Computed values

compound, symmetry, case, functional, remark, result, experiment
4H-Si, P63/mmc, -, MEAM (force field), -, shear modulus (VRH average) 86.89 GPa; Young's modulus E in the Hill approximation 202.6 GPa; elastic modulus C11 193.9 GPa; elastic modulus C12 66.90 GPa; elastic modulus C13 -38.46 GPa; elastic modulus C33 595.8 GPa, "Si (Fd-3m): shear modulus = 68.1 GPa (isotropic-solid value), Young's modulus = 162 GPa"
Ag2CuIn, #123, -, MACE-MPA-0 (machine-learned potential), -, shear modulus (VRH average) 21.79 GPa; Young's modulus E in the Hill approximation 59.95 GPa; elastic modulus C11 97.61 GPa; elastic modulus C12 78.65 GPa; elastic modulus C13 67.39 GPa; elastic modulus C33 99.56 GPa, -
Ga4AlAs2Sb3, #160, -, PET-MAD-S 1.6 (machine-learned potential), -, shear modulus (VRH average) 32.73 GPa; Young's modulus E in the Hill approximation 81.89 GPa; elastic modulus C11 101.7 GPa; elastic modulus C12 32.34 GPa; elastic modulus C13 27.61 GPa; elastic modulus C33 114.9 GPa, -
Zr2HfCN2, #156, -, PET-OMAD-S (machine-learned potential), -, shear modulus (VRH average) 147.8 GPa; Young's modulus E in the Hill approximation 366.0 GPa; elastic modulus C11 422.7 GPa; elastic modulus C12 126.7 GPa; elastic modulus C13 153.9 GPa; elastic modulus C33 386.0 GPa, -
GaFe3O6, #146, -, SevenNet-0 (machine-learned potential), -, shear modulus (VRH average) 66.80 GPa; Young's modulus E in the Hill approximation 174.6 GPa; elastic modulus C11 254.5 GPa; elastic modulus C12 117.3 GPa; elastic modulus C13 95.24 GPa; elastic modulus C33 236.7 GPa, -
Co2NiAg, R3m, -, EAM (force field), -, shear modulus (VRH average) 46.20 GPa; Young's modulus E in the Hill approximation 124.9 GPa; elastic modulus C11 216.6 GPa; elastic modulus C12 108.0 GPa; elastic modulus C13 92.98 GPa; elastic modulus C33 247.4 GPa, -
CuBiO2, P4mm, -, MACE-MPA-0 (machine-learned potential), -, shear modulus (VRH average) 20.89 GPa; Young's modulus E in the Hill approximation 54.90 GPa; elastic modulus C11 146.6 GPa; elastic modulus C12 90.64 GPa; elastic modulus C13 22.55 GPa; elastic modulus C33 33.00 GPa, -
InS, P63/mmc, -, PET-OMAD-S+D3(BJ) (machine-learned potential), -, shear modulus (VRH average) 18.76 GPa; Young's modulus E in the Hill approximation 48.12 GPa; elastic modulus C11 80.89 GPa; elastic modulus C12 24.06 GPa; elastic modulus C13 17.42 GPa; elastic modulus C33 58.27 GPa, -
Li2AgSn, #225, -, PET-OMat-S (machine-learned potential), -, shear modulus (VRH average) 17.81 GPa; Young's modulus E in the Hill approximation 46.76 GPa; elastic modulus C11 47.91 GPa; elastic modulus C12 38.39 GPa; elastic modulus C44 39.40 GPa; Hill-averaged Poisson ratio 0.312, -
Cd2AsI, P3m1, -, PET-OMAD-S+D3(BJ) (machine-learned potential), -, shear modulus (VRH average) 8.57 GPa; Young's modulus E in the Hill approximation 23.59 GPa; elastic modulus C11 69.82 GPa; elastic modulus C12 42.07 GPa; elastic modulus C13 9.73 GPa; elastic modulus C33 44.51 GPa, -
Ba2SrSn3O9, P-3m1, -, rigid-ion Morse (force field), -, shear modulus (VRH average) 91.87 GPa; Young's modulus E in the Hill approximation 229.9 GPa; elastic modulus C11 278.8 GPa; elastic modulus C12 93.20 GPa; elastic modulus C13 91.13 GPa; elastic modulus C33 279.2 GPa, -
Al4AsP3, P-43m, -, PBE, -, shear modulus (VRH average) 45.21 GPa; Young's modulus E in the Hill approximation 113.8 GPa; elastic modulus C11 120.0 GPa; elastic modulus C12 58.02 GPa; elastic modulus C44 58.25 GPa, -
HfSi3C2Ge2, #6, -, SevenNet-l3i5 (machine-learned potential), -, shear modulus (VRH average) 28.55 GPa; Young's modulus E in the Hill approximation 79.20 GPa; Hill-averaged Poisson ratio 0.387; longitudinal wave speed c_L in a polycrystal 5.320 km/s; transverse elastic wave velocity in the polycrystal 2.283 km/s; Debye characteristic temperature from elastic data 302.5 K, -
Pt3NiSi4, Pm, -, SevenNet-0 (machine-learned potential), -, shear modulus (VRH average) 34.65 GPa; Young's modulus E in the Hill approximation 97.07 GPa, -
Rb3ZnCl5, #140, -, PET-OMat-S (machine-learned potential), -, shear modulus (VRH average) 6.51 GPa; Young's modulus E in the Hill approximation 16.63 GPa; elastic modulus C11 17.31 GPa; elastic modulus C12 7.97 GPa; elastic modulus C13 10.40 GPa; elastic modulus C33 21.02 GPa, -
AuCu3-type ScPd3, -, -, PET-MAD-S 1.6 (machine-learned potential), -, shear modulus (VRH average) 61.47 GPa; Young's modulus E in the Hill approximation 160.2 GPa; elastic modulus C11 195.6 GPa; elastic modulus C12 105.6 GPa; elastic modulus C44 75.74 GPa; Hill-averaged Poisson ratio 0.303, -
InSn2N, #194, -, PET-OMAD-S (machine-learned potential), -, shear modulus (VRH average) 17.03 GPa; Young's modulus E in the Hill approximation 46.53 GPa; elastic modulus C11 98.30 GPa; elastic modulus C12 53.11 GPa; elastic modulus C13 36.29 GPa; elastic modulus C33 79.84 GPa, -
wurtzite InSb, P63mc, -, MACE-MPA-0 (machine-learned potential), -, shear modulus (VRH average) 17.86 GPa; Young's modulus E in the Hill approximation 46.58 GPa; elastic modulus C11 63.94 GPa; elastic modulus C12 32.98 GPa; elastic modulus C13 21.78 GPa; elastic modulus C33 75.08 GPa, "InSb (F-43m): shear modulus = 23 GPa (isotropic average); InSb (zincblende, F-43m): Young's modulus = 61.9 GPa (isotropic polycrystal average)"
ordered In0.75Ga0.25N, #160, -, PBEsol, -, shear modulus (VRH average) 57.86 GPa; Young's modulus E in the Hill approximation 153.0 GPa; elastic modulus C11 233.7 GPa; elastic modulus C12 101.2 GPa; elastic modulus C13 86.12 GPa; elastic modulus C33 279.6 GPa, -
ordered In0.5Ga0.5Sb, #26, -, PBE, doubtful, shear modulus (VRH average) 22.14 GPa; Young's modulus E in the Hill approximation 56.13 GPa; Hill-averaged Poisson ratio 0.268; empirically estimated Vickers hardness 3.344 GPa; longitudinal wave speed c_L in a polycrystal 3.608 km/s; transverse elastic wave velocity in the polycrystal 2.033 km/s, -
SrBaTi2O6, #225, -, PBE, -, shear modulus (VRH average) 107.8 GPa; Young's modulus E in the Hill approximation 265.9 GPa; Hill-averaged Poisson ratio 0.234; longitudinal wave speed c_L in a polycrystal 7.519 km/s; transverse elastic wave velocity in the polycrystal 4.431 km/s, -
ScGaAl2O6, R3, -, SevenNet-0 (machine-learned potential), -, shear modulus (VRH average) 97.32 GPa; Young's modulus E in the Hill approximation 251.7 GPa; elastic modulus C11 363.9 GPa; elastic modulus C12 162.7 GPa; elastic modulus C13 117.7 GPa; elastic modulus C33 314.0 GPa, -
AuCr2RuO4, C2/m, -, MACE-MPA-0 (machine-learned potential), not the ground state, shear modulus (VRH average) 57.66 GPa; Young's modulus E in the Hill approximation 154.8 GPa, -
MgGeN2, #156, -, PET-OMAD-S (machine-learned potential), -, shear modulus (VRH average) 65.03 GPa; Young's modulus E in the Hill approximation 168.3 GPa; elastic modulus C11 235.3 GPa; elastic modulus C12 109.6 GPa; elastic modulus C13 57.18 GPa; elastic modulus C33 307.3 GPa, -
Sc5N4P, R-3m, -, MACE-MPA-0 (machine-learned potential), -, shear modulus (VRH average) 116.5 GPa; Young's modulus E in the Hill approximation 282.3 GPa; elastic modulus C11 312.4 GPa; elastic modulus C12 75.41 GPa; elastic modulus C13 94.79 GPa; elastic modulus C33 314.6 GPa, -
MnSe, #194, -, PET-OMat-S (machine-learned potential), -, shear modulus (VRH average) 27.61 GPa; Young's modulus E in the Hill approximation 62.53 GPa; Hill-averaged Poisson ratio 0.133; longitudinal wave speed c_L in a polycrystal 3.348 km/s; transverse elastic wave velocity in the polycrystal 2.179 km/s; Debye characteristic temperature from elastic data 266.0 K, "MnSe (cubic, Fm-3m): Debye temperature = 360 K"
epsilon-InSe, -, -, PBEsol+D3(BJ), -, shear modulus (VRH average) 19.05 GPa; Young's modulus E in the Hill approximation 49.28 GPa; elastic modulus C11 68.61 GPa; elastic modulus C12 28.23 GPa; elastic modulus C13 25.00 GPa, -
Ge3C, C2/m, -, PET-OMat-S (machine-learned potential), -, shear modulus (VRH average) 62.06 GPa; Young's modulus E in the Hill approximation 151.9 GPa; Hill-averaged Poisson ratio 0.224; longitudinal wave speed c_L in a polycrystal 5.626 km/s; transverse elastic wave velocity in the polycrystal 3.357 km/s; Debye characteristic temperature from elastic data 427.5 K, -
ordered Sc0.5In0.5N, #166, -, SevenNet-l3i5 (machine-learned potential), -, shear modulus (VRH average) 81.24 GPa; Young's modulus E in the Hill approximation 210.8 GPa; elastic modulus C11 308.1 GPa; elastic modulus C12 125.3 GPa; elastic modulus C13 103.8 GPa; elastic modulus C33 284.9 GPa, -
YScIn2O6, #146, -, MACE-MPA-0 (machine-learned potential), -, shear modulus (VRH average) 61.58 GPa; Young's modulus E in the Hill approximation 162.7 GPa; elastic modulus C11 257.2 GPa; elastic modulus C12 130.8 GPa; elastic modulus C13 102.0 GPa; elastic modulus C33 199.2 GPa, -
K2TiWO6, #123, -, PET-OMat-S (machine-learned potential), -, shear modulus (VRH average) 107.0 GPa; Young's modulus E in the Hill approximation 260.7 GPa; elastic modulus C11 370.9 GPa; elastic modulus C12 76.47 GPa; elastic modulus C13 70.59 GPa; elastic modulus C33 239.4 GPa, -
NaBr, #194, started as wurtzite, PBE, -, shear modulus (VRH average) 4.43 GPa; Young's modulus E in the Hill approximation 12.13 GPa; ΔE relative to the CsCl-type structure -122.8 meV per atom; Hill-averaged Poisson ratio 0.368, "NaBr (Fm-3m): shear modulus = 11.6 GPa, Young's modulus = 29 GPa, Poisson's ratio = 0.264 (isotropic average of measured elastic constants)"